CaNi2GaSi in I4mm by PET-OMat-S (machine-learned potential) => shear modulus (Hill average) 30.51 GPa, Young's modulus (Hill average) 81.91 GPa, elastic constant C11 134.8 GPa, elastic constant C12 36.27 GPa, elastic constant C13 81.10 GPa, elastic constant C33 124.5 GPa
Al5P4Sb in I-4m2 by PET-OMat-S (machine-learned potential) (remark: without LO-TO splitting) => highest zone-center phonon frequency 439 cm-1
TaNb2Al in P4/mmm by PBEsol => phonon-limited resistivity at 300 K 28.0 μΩ cm
CsAcSeTe in R3m by r²SCAN+D3(BJ) => mean electron effective mass 0.52 m_e
cubic Mg2Ge by LDA => volume 20.7 Å³/atom
HgZnTe2 in R3m by PET-OMAD-S (machine-learned potential) => volume 31.2 Å³/atom
PbSi4C in Imm2, -1.2% uniaxial strain along [010] by PET-OMat-S (machine-learned potential) => volume 19.5 Å³/atom
AlB2N3 in P3m1, ε_[11-20] = +0.5%, uniaxial by PBEsol on HSE06 bands with spin–orbit coupling => electron mobility at 300 K (mean over directions) 347.1 cm²/(V s), electron mobility at 300 K (along the stress) 309.1 cm²/(V s), electron mobility at 300 K (across the stress, on average) 366.1 cm²/(V s), hole mobility at 300 K (mean over directions) 42.12 cm²/(V s), hole mobility at 300 K (along the stress) 46.30 cm²/(V s), hole mobility at 300 K (across the stress, on average) 40.03 cm²/(V s)
BaNbNO2 in P4mm by PBEsol => calculated band gap 1.00 eV; vs lab value: BaNbNO2 (alloy, Pm-3m): band gap = 1.8 eV (optical absorption edge)
ZrPt6Si4 in P-6m2 by MACE-MPA-0 (machine-learned potential) => shear modulus (Hill average) 38.08 GPa, Young's modulus (Hill average) 107.2 GPa, elastic constant C11 251.0 GPa, elastic constant C12 186.3 GPa, elastic constant C13 162.5 GPa, elastic constant C33 224.8 GPa
RbNaMgCl4 in I4mm by optB88-vdW => hole mass (harmonic mean over directions) 2.205 m_e
Y3Cu2PdIn3 in P-62m by r²SCAN+D3(BJ) (remark: doubtful) => energy of mixing from YCuIn and YPdIn in the P-62m structure 16.17 meV/atom